{"compound": "GaZn", "space_group": "P4/mmm", "method": "PET-MAD-S 1.6 (machine-learned potential)", "remark": "without LO-TO splitting", "top optical phonon [cm⁻¹]": 123}
{"compound": "CdF4Sr", "space_group": "R-3m", "method": "PET-MAD-S 1.6 (machine-learned potential)", "remark": "without LO-TO splitting", "top optical phonon [cm⁻¹]": 339}
{"compound": "columbite O2Ti", "system": "-0.5% [001] uniaxial strain", "method": "r2SCAN meta-GGA", "remark": "without LO-TO splitting", "top optical phonon [cm⁻¹]": 824, "experiment": "unstrained O2Ti (rutile, P42/mnm): highest zone-centre phonon = 826 cm⁻¹ (Raman)"}
{"compound": "Ge3Si2Sn3", "space_group": "P3m1", "method": "PET-OMat-S (machine-learned potential)", "remark": "without LO-TO splitting", "top optical phonon [cm⁻¹]": 358}
{"compound": "Ni3ZnSi", "space_group": "Pm-3m", "method": "SevenNet-0 (machine-learned potential)", "remark": "without LO-TO splitting", "top optical phonon [cm⁻¹]": 462}
{"compound": "AlC2V", "space_group": "R3m", "method": "DFT (PBE)", "remark": "without LO-TO splitting", "top optical phonon [cm⁻¹]": 805}
{"compound": "Fe4ScTa", "space_group": "P6_3mc", "method": "PET-OMat-S (machine-learned potential)", "remark": "without LO-TO splitting", "top optical phonon [cm⁻¹]": 336}
{"compound": "NbAl", "space_group": "Cmmm", "method": "DFT (PBEsol)", "remark": "without LO-TO splitting", "top optical phonon [cm⁻¹]": 321}
{"compound": "CaF2-type CoSi2", "system": "+1% uniaxial deformation along [111], cell otherwise fixed", "method": "DFT-LDA", "remark": "without LO-TO splitting", "top optical phonon [cm⁻¹]": 349}
{"compound": "C", "system": "two-dimensional structure, uniaxial ΔL/L_0 = +1% along the in-plane direction orthogonal to a shortest lattice vector", "method": "DFT (PBE)", "remark": "doubtful: the k-mesh, or the interpolation on it, may be too coarse; without LO-TO splitting", "top optical phonon [cm⁻¹]": 1571}
{"compound": "Al2BiLaO6", "space_group": "R32", "method": "SevenNet-l3i5 (machine-learned potential)", "remark": "without LO-TO splitting", "top optical phonon [cm⁻¹]": 713}
{"compound": "Li2TiMoO6", "space_group": "Pmm2", "method": "CHGNet 0.3.0 (machine-learned potential)", "remark": "doubtful: it relaxed to a cell whose proportions differ from the given one's by over 8%; without LO-TO splitting", "top optical phonon [cm⁻¹]": 790}
{"compound": "Cd2HgS2Se", "space_group": "Imm2", "method": "Stillinger-Weber (force field)", "remark": "without LO-TO splitting", "top optical phonon [cm⁻¹]": 368}
{"compound": "hexagonal close-packed Rh", "system": "+2.4% uniaxial deformation along [11-20], cell otherwise fixed", "method": "PET-OMat-S (machine-learned potential)", "remark": "without LO-TO splitting", "top optical phonon [cm⁻¹]": 234}
{"compound": "Ge3Sn", "space_group": "P3m1", "method": "SevenNet-l3i5 (machine-learned potential)", "remark": "without LO-TO splitting", "top optical phonon [cm⁻¹]": 219}
{"compound": "PdPtSeTe", "space_group": "Pmm2", "method": "SevenNet-0 (machine-learned potential)", "remark": "without LO-TO splitting", "top optical phonon [cm⁻¹]": 213}
{"compound": "MoRuSi", "space_group": "F-43m", "method": "r2SCAN meta-GGA", "remark": "without LO-TO splitting", "top optical phonon [cm⁻¹]": 312}
{"compound": "ferroelectric LiO3Ta", "space_group": "R3c", "system": "biaxially strained by +2.25% in the (0001) plane", "method": "DFT (PBE)", "remark": "without LO-TO splitting", "top optical phonon [cm⁻¹]": 883}
{"compound": "CsCl-type NiSi", "method": "PW91", "remark": "without LO-TO splitting", "top optical phonon [cm⁻¹]": 203, "experiment": "NiSi (Pnma): highest zone-centre phonon = 398 cm⁻¹ (film, Raman scattering at room temperature)"}
{"compound": "AsF6Li", "space_group": "R-3", "method": "DFT (PBEsol)", "remark": "without LO-TO splitting", "top optical phonon [cm⁻¹]": 665, "experiment": "highest zone-centre phonon = 712 cm⁻¹ (powder, infrared absorption)"}
{"compound": "dhcp Pd", "system": "biaxially strained by +3% in the (0001) plane, cell otherwise fixed", "method": "PET-OMat-S (machine-learned potential)", "remark": "without LO-TO splitting", "top optical phonon [cm⁻¹]": 186}
{"compound": "Al4Co6NbTa", "space_group": "Pmm2", "method": "PET-OMat-S (machine-learned potential)", "remark": "without LO-TO splitting", "top optical phonon [cm⁻¹]": 353}
{"compound": "GeTh2", "space_group": "I4/mcm", "method": "PET-MAD-S 1.6 (machine-learned potential)", "remark": "without LO-TO splitting", "top optical phonon [cm⁻¹]": 170}
{"compound": "InGaAlSb3", "space_group": "Cm", "method": "DFT (PBEsol)", "remark": "without LO-TO splitting", "top optical phonon [cm⁻¹]": 307}